| compound | space group | functional | result | experimental value |
|---|---|---|---|---|
| ZrLa2BaO6 | R3, rhombohedral | SevenNet-l3i5 (machine-learned potential) | C44 32.45 GPa; ν_VRH 0.337; longitudinal wave velocity of the polycrystalline aggregate 5.115 km/s; transverse sound velocity v_t of the polycrystalline aggregate 2.538 km/s; elastic Debye temperature θ_D 326.9 K | - |
| BaSr3SnGe3 | Pmm2 | LDA | electronic density of states near the Fermi level (within about 0.2 eV) 0.375 states/eV per atom | - |
| InHf3N | Pm-3m, cubic | PET-OMat-S (machine-learned potential) | formation enthalpy -0.8 eV/atom | - |
| CrAuS2 | R-3m, rhombohedral | HSE06 | volume 19 Å^3/atom | CrAuS2 (R3m): volume 18.78 Å³/atom (diffraction) |